## La2Au2GePb (space group P3m1)
PET-MAD-S 1.6 (machine-learned potential) results
remark: without LO-TO splitting
highest-frequency Γ mode without LO–TO splitting: 142 cm⁻¹

## TaGeC<sub>2</sub> (space group P3m1, no. 156), P3m1 ordered phase, 38% dissimilar pairs
revPBE results
remark: doubtful: it includes the strain energy of another functional's geometry
energy difference ΔE with respect to the P63mc ordered configuration: -39.35 meV per atom

## BaSrHfGeO6 (space group F-43m)
DFT (PBEsol) results
computed bandgap: 4.32 eV

## B<sub>2</sub>NP (space group P-6m2, no. 187)
DFT-LDA results
remark: without LO-TO splitting
highest-frequency Γ mode without LO–TO splitting: 1382 cm⁻¹

## InLiO (space group P4/mmm, no. 123), (001) biaxial strain, ε = +1%
DFT (PBEsol) results
cell length a: 3.011 Å
lattice parameter c: 4.450 Å
density: 5.670 g/cm^3
mean NN distance: 2.161 Å
distance from lithium to the closest atom in its first coordination shell: 2.129 Å
distance from lithium to the furthest atom in its first coordination sphere: 2.129 Å

## KSn2Br5 (space group I4/mcm)
DFT (PBEsol) results
computed bandgap: 2.21 eV

## antifluorite Li<sub>2</sub>Te, under 6 GPa
DFT (r2SCAN) results
lowest zone-center optical phonon frequency (negative if imaginary): 331.0 cm⁻¹
mean clamped-ion dielectric constant: 4.809
n<sub>avg</sub> (long-wavelength limit, mean over directions): 2.193
refractive index difference n<sub>e</sub> − n<sub>o</sub>: 0.000

## WMoSe<sub>2</sub>Te<sub>2</sub> (space group P-6m2, no. 187), (0001) in-plane biaxial strain of +1%, no out-of-plane cell relaxation
MACE-MPA-0+D3(BJ) (machine-learned potential) results
elastic strain energy: 2.446 meV per atom
avg. in-plane stress (+ = tension): 1.734 GPa

## NiCuCd<sub>4</sub> (space group P6<sub>2</sub>22, no. 180)
DFT (PBE) results
V/N: 18.4 Å³ per atom

## crednerite CuMnO<sub>2</sub>
PBE+U results
remark: not the ground state
largest atomic spin magnetic moment: 3.820 Bohr magnetons
expt.: ordered moment = 3.03 μB (for Mn, roughly, at 4 K, by neutron diffraction, on a powder)

## YSc3Al2N6 (space group C2)
DFT (PBE) results
m<sub>h</sub>* (harmonic average over directions): 0.408 m_0

## KSc<sub>2</sub>AgO<sub>4</sub> (space group C2/m, no. 12), -1.5% uniaxial strain parallel to [100]
DFT (PBEsol) results
elastic strain energy: 0.250 meV per atom
axial stress under uniaxial loading (tensile positive): -0.101 GPa